DFT results

According to an estimate of Ce³⁺'s light (r2SCAN+U ΔSCF and a learned potential's force constants), dmitryivanovite (monocalcium aluminate) has a predicted Stokes shift ΔS of the Ce³⁺ activator of 0.40 eV and an estimated bandwidth of each component of the Ce³⁺ emission doublet at 300 K of 251 meV.
At the r2SCAN+rVV10 level, AlMg₁₁K₁₂Te₁₂SCl₁₁ (P1, #1) shows a calculated density of 3.15 g cm⁻³, an energy above the lowest-energy combination of other phases of 27 meV per atom and a crystal binding energy relative to isolated atoms of 3.31 eV/atom.
At the r²SCAN level, the (110) surface of PbGeO4 (I41/a) shows a surface energy per unit area of 0.94 J m⁻².
At the r²SCAN level, ZrSr₄Ge₃O₁₂ (Im3̄m, #229) shows a V/N of 11.8 Å³ per atom.
According to HSE06, HfMgLi₂O₄ (I4̄m2, #119) has a calculated energy gap of 5.25 eV.
According to HSE06, W₂Ta₂Sc₃RbO₁₆ (P2/c, #13) has a calculated energy gap of 4.98 eV.
According to a hybrid's calculation of manganese's light (HSE06 ΔSCF on r2SCAN+U's structure, scaled to measurement), MgAgPS₄ (Pna2₁, #33) (remark: relaxed in a mixed state, so perhaps too high) has a luminescence energy of divalent manganese of 1.4 eV.
At the r²SCAN level, NiLu (Pnma, #62) shows a V/N of 18.4 Å³ per atom.
At the r2SCAN+rVV10 level, a (101̄2)-oriented surface of La₅Ge₃ (P6₃/mcm, #193) shows a surface energy per unit area of 0.95 J m⁻².
According to r²SCAN, Sc₂₂CsC₁₇ (P1̄, #2) has an E_f of -0.52 eV/atom.
At the r²SCAN level, ReCa₂NaO₆ (P2₁/c, #14) shows an E_f of -2.52 eV/atom.
According to RPBE, a (001)-oriented surface of AuPt₇Zr₂ (C2/m, #12) has a H adsorption energy (RPBE) of -0.37 eV, a DFT-RPBE OH adsorption energy of 0.83 eV and a ΔE_H* − ΔE_OH* from RPBE of -1.20 eV.